In2SbBi (P4mm) by r2SCAN+rVV10 → average DOS within approximately ±0.2 eV of the Fermi level 0.197 states/eV per atom, average electron speed at the Fermi level 6.122 10⁵ m/s
WMo3S8 (Imm2) by GFN1-xTB (tight binding) (remark: doubtful: it relaxed to a cell whose proportions differ from the given one's by over 8%) → calculated lowest direct band-gap energy E<sub>dir</sub> 1.248 eV
Co3NiSi8 (Cmmm), at 8 GPa by rSCAN → average DOS within approximately ±0.4 eV of the Fermi level 0.249 states/eV per atom
Al1 B2 N2 P1 (Imm2, #44), -1.2% equibiaxial strain in (001) by PBEsol → longest Al bond length in the first coordination shell 1.860 Å, lattice strain perpendicular to the (001) planes 0.384 %
ordered AuCl<sub>0.5</sub>Br<sub>0.5</sub> (P4/mmm, #123) by PBE → ρ 9.851 g cm⁻³, mean nearest-neighbour distance 2.988 Å, cell parameter a 3.559 Å, c 6.777 Å, average Au-site bond length (14 nearest neighbors) 3.237 Å
Sm4Cr5Fe3 (P63/mmc) by PBE → cell parameter a 5.513 Å, c 16.06 Å
Al7 Pt3 (Im-3m, #229) by MEAM (force field) → mean atomic volume 17.9 A^3/atom
YSc2InN4 (I-4m2), +0.75% biaxial strain in the (001) plane by PBEsol → softest optical mode frequency at q = 0 (negative if unstable) 122.3 1/cm
GeSi3O8 (P3), -0.8% uniaxial strain along [0001] by PBEsol → average lateral strain 0.313 %
CdCl2-type NiCl<sub>2</sub> (R-3m, #166), -3% equibiaxial strain in (0001) by LDA+U → net magnetic moment μ 0.67 μ_B/atom
B2NP (P-6m2) by optB88-vdW (remark: without LO-TO splitting) → highest-frequency Γ mode without LO–TO splitting 1331 1/cm
Ag1 Ni1 (R-3m, #166) by LDA → average DOS within approximately ±0.2 eV of the Fermi level 0.978 states/eV per atom, average electron speed at the Fermi level 3.171 10⁵ m/s, electron spin polarization in an energy window around E<sub>F</sub> -26.36 %, G<sub>H</sub> 66.90 GPa, Young's modulus (Voigt–Reuss–Hill average) 179.2 GPa, C<sub>11</sub> 306.2 GPa
cubic MoC, under 10 GPa by PBEsol → average DOS within approximately ±0.2 eV of the Fermi level 0.596 states/eV per atom, average electron speed at the Fermi level 6.221 10⁵ m/s, relative enthalpy ΔH (vs. NiAs-type) 132.2 meV per atom
B2 RuAl (Pm-3m, #221), using the RuSi cell parameters by LDA → average DOS within approximately ±0.2 eV of the Fermi level 0.695 states/eV per atom, average electron speed at the Fermi level 6.225 10⁵ m/s, G<sub>H</sub> 143.2 GPa, Young's modulus (Voigt–Reuss–Hill average) 370.7 GPa, C<sub>11</sub> 448.8 GPa, C<sub>12</sub> 226.2 GPa [experiment: unstrained RuAl (Pm-3m): shear modulus 106 GPa (polycrystal, experimental column of Table 8), Young's modulus 271 GPa (polycrystal, experimental column of Table 8)]
Cu1 Ni2 Ru1 (R3m, #160) by PBEsol → ω<sub>p</sub> ∥ c 3.591 eV, ρ<sub>0λ</sub> averaged over transport directions 6.576 10⁻¹⁶ Ω m², in-plane ρλ product 5.368 10⁻¹⁶ Ω m², ρλ along the c-axis 11.96 10⁻¹⁶ Ω m²
NiAs-type CrSb (P6<sub>3</sub>/mmc, #194), under 5 GPa by PBE (remark: doubtful) → average electron speed at the Fermi level 4.256 10⁵ m/s